First-principles data

Calculations on CsPbSb (No. 186) with r²SCAN+rVV10 yield a density of 6.09 g/cm³, an energy above competing phases of 20 meV/atom and a cohesive energy of 2.67 eV/atom. With DD-r²SCANH with spin-orbit coupling, we obtain for CuGaI2Br2 (No. 81) an excess of the least direct gap over the band gap by DD-r2SCANH of 0.00 eV. Measurements on Sr2FeMoO6 (tetragonal double perovskite, I4/m) find a saturation magnetisation of 0.339 T (low temperature). With r²SCAN, we obtain for Sr2FeMoO6 (P4/mmm) a largest atomic moment of 3.77 μB, a magnetisation of 0.00 T, a size of the spin polarisation at Fermi level of 0.0 % and a lead of parallel spins over the best other order of -13.4 meV per magnetic atom. With r²SCAN+U, we obtain for Li3Fe2O5 (No. 12) a largest atomic moment of 3.94 μB, a magnetisation of 0.13 T and a lead of parallel spins over the best other order of -35 meV per magnetic atom. With r²SCAN+rVV10, we obtain for RbKPdSe6 (No. 84) a theoretical band gap of 0.82 eV. With r²SCAN, we obtain for BaVO3 (No. 194) a volume of 13.0 Å³ per atom. As measured, GdCu2In (Fm-3m) has a volume of 18.32 Å³/atom (diffraction). Calculations on L21 GdCu2In with GGA-PBE yield a volume of 18.8 Å³ per atom. Calculations on CsTlO (No. 12) with r²SCAN+rVV10 yield a volume of 27.4 Å³ per atom. Calculations on CaIr2B (No. 180) with GGA-PBE yield a volume of 15.9 Å³ per atom. With r²SCAN, we obtain for LiSrAs (Pnma) a theoretical band gap of 1.50 eV. Calculations on Ti2FeRh5B2 (P4/mbm) (compare: mixture) with PBEsol against the same mixture yield an energy in PBEsol above the mixture of its competing phases of 58 meV per atom. Calculations on ReGaSi (P4/nmm) with r²SCAN yield a net magnetic moment of 0.00 μB per atom. Calculations on Cs18Cu7O8Te5 (No. 1) with r²SCAN (remark: the magnetic order is undecided) yield a largest atomic moment of 0.30 μB, a magnetisation of 0.01 T, a size of the spin polarisation at Fermi level of 88 % and a lead of parallel spins over the best other order of 0.0 meV per magnetic atom. With GGA-PBEsol, we obtain for NbV2N (No. 20) a volume of 12.2 Å³ per atom. With r²SCAN+rVV10, we obtain for RbTlPbTe3 (Cmcm) a net magnetic moment of 0.00 μB per atom. Calculations on TmMg5Ir4 (No. 83) with r²SCAN yield an energy above competing phases of 55 meV/atom and a states at Fermi level of 0.31 per eV per atom. Calculations on Sr2GaOsO6 (No. 166) with r²SCAN+rVV10 yield a net magnetic moment of 0.30 μB per atom. With r²SCAN+rVV10, we obtain for BaCrO2F (No. 63) a formation energy of -2.98 eV per atom. Calculations on Bi2SiO5 (No. 39) with HSE yield a theoretical least direct gap of 3.70 eV. Calculations on V3Cr2OsSi2 (No. 115) with r²SCAN yield a net magnetic moment of 0.61 μB per atom. With r²SCAN, we obtain for La2O2NF (No. 2) a volume of 16.8 Å³ per atom. With GGA-PBE, we obtain for UPtAu4 (No. 216) a formation energy of -0.05 eV per atom. Calculations on La2MnGaO6 (P21/c) with GGA-PBE yield a volume of 12.4 Å³ per atom. With r²SCAN, we obtain for Cr2TiAsO8 (No. 44) a volume of 9.7 Å³ per atom.